Calculated properties

r2SCAN gives Sr7MgRu8F48 (strontium magnesium ruthenium fluoride) (space group P1) a density of 4.61 g/cm³, an energy above competing phases of 20 meV/atom and a cohesive energy of 4.50 eV/atom.
r2SCAN+rVV10 gives (H3O)4HfRuF12 (space group P-1) a density of 3.32 g/cm³, an energy above competing phases of 26 meV/atom and a cohesive energy of 4.03 eV/atom.
HSEsol predicts that tetragonal barium molybdate(VI) has a formation energy of -2.6 eV/atom. Experimentally, it has a formation enthalpy of -1547 kJ/mol (powder, 298.15 K, solution calorimetry).
r2SCAN+rVV10 gives Zn3Te2Se (space group Cc) a density of 5.62 g/cm³, an energy above competing phases of 13 meV/atom and a cohesive energy of 2.75 eV/atom.